{"compound": "Cs2AuInBr6", "space_group": "Fm-3m", "method": "SevenNet-0 (machine-learned potential)", "lowest zone-centre optic mode frequency (negative when imaginary) [cm^-1]": -68.95}
{"compound": "3R-ScAgO2", "method": "DFT (PBEsol)", "hole eff. mass (directional harmonic avg.) [mₑ]": 0.627}
{"compound": "Sr3ZrOsO7", "space_group": "I4mm", "method": "DFT (PBEsol)", "mean atomic volume [Å3/atom]": 13.8}
{"compound": "cubic antiperovskite Ba3NAs", "method": "PET-OMat-S (machine-learned potential)", "remark": "without LO-TO splitting", "highest phonon wavenumber at q = 0 (without LO–TO splitting) [cm^-1]": 116}
{"compound": "LiCuH2", "space_group": "P4/mmm", "method": "PET-MAD-S 1.6 (machine-learned potential)", "mean atomic volume [Å3/atom]": 7.1}
{"compound": "AgGaO2 (silver gallium oxide)", "space_group": "I-42d", "method": "r2SCAN meta-GGA", "mean atomic volume [Å3/atom]": 13.6, "measured": "AgGaO2 (Pna21): volume = 13.59 Å³/atom (293 K, diffraction)"}
{"compound": "sinoite (disilicon dinitride oxide)", "system": "-4.5% biaxial strain parallel to (010), zero out-of-plane strain", "method": "PET-OMat-S (machine-learned potential)", "E_strain [meV/atom]": 51.29, "mean in-plane stress σ_∥ (positive = tensile) [GPa]": -15.38}
{"compound": "Ge5Si3", "space_group": "R3m", "system": "ε_biax = +1.5% in the (0001) plane", "method": "GFN1-xTB (tight binding)", "E_strain [meV/atom]": 4.796, "mean in-plane stress σ_∥ (positive = tensile) [GPa]": 2.138}
{"compound": "Sr2HfTiO6", "space_group": "I4/m", "method": "DFT (PBEsol)", "remark": "doubtful", "electron effective mass m* [mₑ]": 0.77}
{"compound": "TiVO4", "space_group": "Pmc21", "system": "ε_biax = +2% in the (001) plane", "method": "HSE03", "net spin moment [μB per atom]": 0.17}
{"compound": "Co3NiSi8", "space_group": "Pm-3m", "system": "-4.5% biaxial strain parallel to (110), zero out-of-plane strain", "method": "GFN1-xTB (tight binding)", "E_strain [meV/atom]": 67.00, "mean in-plane stress σ_∥ (positive = tensile) [GPa]": -19.92}
{"compound": "SnTe2 (tin ditelluride)", "system": "freestanding sheet", "method": "DFT (PBE)", "DOS near E_F (about ±0.2 eV) [states/eV per atom]": 0.494}